1. sodium metasilicate (Na2SiO3) [Cmc2_1]: r2SCANh computed minimum direct energy gap 5.84 eV, ρ 2.67 g/cm³ [expt.: density = 2.61 g/cm³ (298 K)]
2. MnSr2SbO6 [I4/m]: DFT (r2SCAN) computed minimum direct energy gap 1.04 eV
3. R-niobia: hybrid DFT (HSE06) computed minimum direct energy gap 4.54 eV, ρ 4.53 g/cm³, energy relative to competing phases -74 meV per atom [expt.: Nb2O5 (orthorhombic, Pbam): band gap = 3.5 eV; Nb2O5 (phase not stated): density = 4.55 g/cm³]
4. LiB2F7 [P2_1]: DFT-PBE computed minimum direct energy gap 8.51 eV
5. iridium trifluoride (IrF3) [R-3c]: hybrid DFT (HSE06) computed minimum direct energy gap 3.44 eV
6. Bi2Pb2Te4S [P-3m1]: hybrid DFT (HSE06) computed minimum direct energy gap 0.96 eV
7. SnGe2N4 [I-4]: hybrid DFT (HSE06) computed minimum direct energy gap 2.65 eV
8. Fe6Mn2S11 [C2]: DFT (r2SCAN) computed minimum direct energy gap 1.01 eV
9. CdCu4BaO4 [C222_1]: hybrid DFT (HSE06) computed minimum direct energy gap 1.75 eV
10. CoBaKF6 [F-43m]: r2SCAN+U computed minimum direct energy gap 3.85 eV
11. BeCs2Te2 [Ibam]: hybrid DFT (HSE06) computed minimum direct energy gap 3.32 eV
12. α-rhodium sesquioxide: hybrid DFT (HSE06) computed minimum direct energy gap 2.72 eV [expt.: Rh2O3 (III, Pbca): band gap = 1.2 eV]
13. NaZnGeF7 [Ima2]: hybrid DFT (HSE06) computed minimum direct energy gap 6.92 eV, ρ 3.42 g/cm³, energy relative to competing phases 14 meV per atom
14. Ta3Hf4In3O20 [P-1]: r2SCANh computed minimum direct energy gap 5.28 eV, computed band gap with SOC 5.18 eV, energy relative to competing phases 21 meV per atom
15. MoOF2 [P2/m]: r2SCAN+U computed minimum direct energy gap 0.70 eV
16. Sr2PbO4 [Pbam]: hybrid DFT (HSE06) computed minimum direct energy gap 2.82 eV, computed band gap with SOC 2.63 eV [expt.: band gap = 1.75 eV (orthorhombic Pbam, powder, 300 K, UV-Vis diffuse reflectance), optical gap = 1.75 eV (roughly, at room temperature, by diffuse reflectance, on a powder)]